DFT results

Calculations on Ga3Al5N8 (P3m1) (P3m1 order with 12% unlike pairs) with PET-MAD-S 1.6 (machine-learned potential) yield an energy measured from that of the P3m1 ordering with an unlike-pair fraction of 38% of 0.651 meV per atom.

With PET-OMAD-S (machine-learned potential), we obtain for AgCuGa (R3m) (remark: without LO-TO splitting) a top zone-centre optical mode of 214 cm^-1.

With DFT-r2SCAN, we obtain for Hg3Ga (P6_3/mmc) a computed E_g of 0.00 eV.

Calculations on FeMnB2 (Amm2) with DFT-r2SCAN yield a net spin moment of 1.05 μB/atom. In experiments on FeMnB2 (alloy, Pnma), the saturation moment per atom is 0.6816 μB (magnetometry).

Calculations on YScTa2O8 (C2) with MACE-MPA-0 (machine-learned potential) yield a polycrystalline shear modulus in the Voigt-Reuss-Hill approximation of 56.39 GPa and an E_Hill of 151.0 GPa.

With DFT-PBEsol, we obtain for LiCu6Cd (P4/mmm) a density of states N(E) averaged over approximately E_F ± 0.2 eV of 0.317 states/eV per atom.

Calculations on Sr2PbTiO6 (I4/m) with DFT-PBE (remark: without LO-TO splitting) yield a top zone-centre optical mode of 690 cm^-1.

Calculations on MgHgZnTe3 (Imm2) (+2% uniaxial strain along [010], other dimensions held) with DFT-PBEsol yield an average distance from each atom to its closest neighbor of 2.736 Å, a d_min(Zn–first shell) of 2.661 Å and a d_max from Zn to its first coordination shell of 2.686 Å.